{"compound": "orthorhombic CsPbBr3", "space_group": "Pnma", "system": "(010) surface, 9.1 Å film", "method": "PBE+D3", "VBM depth below vacuum [eV]": 5.80, "expt.": "CsPbBr3 (Pnma): ionisation energy 5.91 eV (film, UPS)"}
{"compound": "Zr2Ti2CrN5", "space_group": "Immm", "method": "DFT-r2SCAN", "magnetic moment [μ_B/atom]": 0.29}
{"compound": "Al₂Ni", "space_group": "P3̄m1", "system": "substitutional tin on the aluminum site, 1/18 substitution", "method": "PET-OMAD-S (machine-learned potential)", "substitution energy [eV]": 0.88}
{"compound": "ordered GeS₀.₂₅Se₀.₇₅", "space_group": "Pmc2₁", "system": "isolated sheet, number of layers: 1", "method": "rev-vdW-DF2", "conduction band minimum below the vacuum level [eV]": 3.49}
{"compound": "Al4As3P", "space_group": "P-43m", "method": "RPBE", "orientationally averaged electronic relative permittivity ε_r,∞": 9.033, "directionally averaged long-wavelength refractive index": 3.005, "optical birefringence (extraordinary minus ordinary)": 0.000}
{"compound": "ordered Cd₀.₂₅Zn₀.₇₅O", "space_group": "P3m1", "system": "(112̄0) facet, 6.6 Å thick layer", "method": "PBE+D3(BJ)", "theoretical minimum vertical band gap [eV]": 1.176, "expt.": "Cd0.25Zn0.75O (alloy, P63mc): band gap 2.46 eV (film, near-band-edge luminescence)"}
{"compound": "rhombohedral tungsten disulfide", "system": "isolated sheet, number of layers: 2", "method": "PET-OMat-S+D3(BJ) (machine-learned potential)", "cleavage energy [J/m2]": 0.56}
{"compound": "WTaN₂", "space_group": "P3m1", "method": "DFT-PBEsol", "density of electronic states g(E) within roughly 0.2 eV on either side of the Fermi level [states/eV per atom]": 0.759, "mean Fermi velocity ⟨v_F⟩ [10⁵ m/s]": 2.722}
{"compound": "cubic perovskite BaRuO3", "space_group": "Pm-3m", "method": "PW91", "volume per atom [Å^3/atom]": 13.1, "expt.": "BaRuO3 (R-3m): volume 13.78 Å³/atom (diffraction)"}
{"compound": "HfSiO4", "space_group": "I41/amd", "system": "(110) surface, 9.3 Å film", "method": "DFT-PBEsol", "average nearest-neighbor distance [Å]": 1.717, "distance between the top and bottom atomic planes of the slab [Å]": 8.860, "shortest interatomic distance d_min [Å]": 1.623}
{"compound": "ordered Hf₀.₅Ti₀.₅Si", "system": "film with its surfaces parallel to the (010) planes, approximately 10 Å thick, indexed in the ordered unit cell, with Ta on the outermost Hf sites", "method": "DFT-PBE", "density of electronic states g(E) within roughly 0.2 eV on either side of the Fermi level [states/eV per atom]": 0.684, "spin polarization near the Fermi level [%]": -7.08, "maximum local spin moment [Bohr magnetons]": 0.090}
{"compound": "Zr6CN5", "space_group": "C2/m", "method": "PET-MAD-S 1.6 (machine-learned potential)", "polycrystalline shear modulus in the Voigt-Reuss-Hill approximation [GPa]": 143.1, "Young's modulus E in the Hill approximation [GPa]": 350.4, "highest Γ-point phonon frequency of the simulation cell [cm^-1]": 572.6, "isotropic Poisson ratio (VRH)": 0.225, "longitudinal acoustic velocity (polycrystalline average) [km/s]": 7.548, "shear sound speed (polycrystalline) [km/s]": 4.498}
{"compound": "K4HfCS6", "space_group": "Imm2", "system": "(010) surface, 5.7 Å film", "method": "DFT (LDA)", "VBM depth below vacuum [eV]": 4.03}
{"compound": "ordered Hf₀.₅Zr₀.₅O₂", "space_group": "Pc", "method": "revTPSS", "remark": "doubtful: it includes the strain energy of another functional's geometry", "mixing energy relative to HfO₂ and ZrO₂ in the Pca21 structure [meV per atom]": 0.447}
{"compound": "Na2TeO3", "space_group": "P321", "method": "DFT-PBE", "remark": "doubtful: it includes the strain energy of another functional's geometry", "ΔE_f [eV atom⁻¹]": -1.45, "expt.": "Na2TeO3 (P21/c): formation enthalpy -1003 kJ/mol"}
{"compound": "NiPt₂Fe", "space_group": "C2/m", "method": "DFT-r2SCAN", "magnetic moment [μ_B/atom]": 1.29}
{"compound": "lithium indium oxide (LiInO₂)", "space_group": "P4/nmm", "system": "neutral indium vacancy, +1.5% biaxial strain in the (001) plane of the ordered structure, 32-atom supercell", "method": "PBE+D3(BJ)", "net spin magnetisation per cell [Bohr magnetons]": 2.999, "maximum local spin moment [Bohr magnetons]": 0.821}
{"compound": "Ti₄CN₃", "space_group": "C2/m", "system": "(010) facet, 6.0 Å thick layer", "method": "PET-OMat-S (machine-learned potential)", "γ_surf [J/m2]": 2.83}
{"compound": "ZrHf₂Se₆", "space_group": "R3̄", "system": "isolated sheet, number of layers: 1", "method": "SevenNet-l3i5+D3(BJ) (machine-learned potential)", "cleavage energy [J/m2]": 0.42}
{"compound": "Sn4S3Se", "space_group": "Imm2", "method": "r2SCAN+rVV10", "theoretical widest gap in the density of states around E_F [eV]": 0.414, "theoretical energy gap between occupied and unoccupied states [eV]": 0.414, "expt.": "SnS0.75Se0.25 (alloy, orthorhombic, Pnma): smallest direct gap 1.2 eV (film, UV-Vis transmission)"}
{"compound": "tungsten mononitride (WN)", "space_group": "P6₃mc", "method": "DFT-PBE", "density of electronic states g(E) within roughly 0.4 eV on either side of the Fermi level [states/eV per atom]": 0.683}
{"compound": "Cu₅Ni", "space_group": "C2/m", "system": "(010) facet, 11.3 Å thick layer", "method": "EAM (force field)", "γ_surf [J/m2]": 2.29}
{"compound": "CoCuSi2", "system": "(010) film, about 12 Å thick (on the ordered crystal's own axes), with Au for the outermost Cu", "method": "DFT (LDA)", "WF [eV]": 4.61}
{"compound": "2H-tin disulfide", "space_group": "P3̄m1", "system": "isolated sheet, number of layers: 3", "method": "DFT (LDA)", "cleavage energy [J/m2]": 0.28}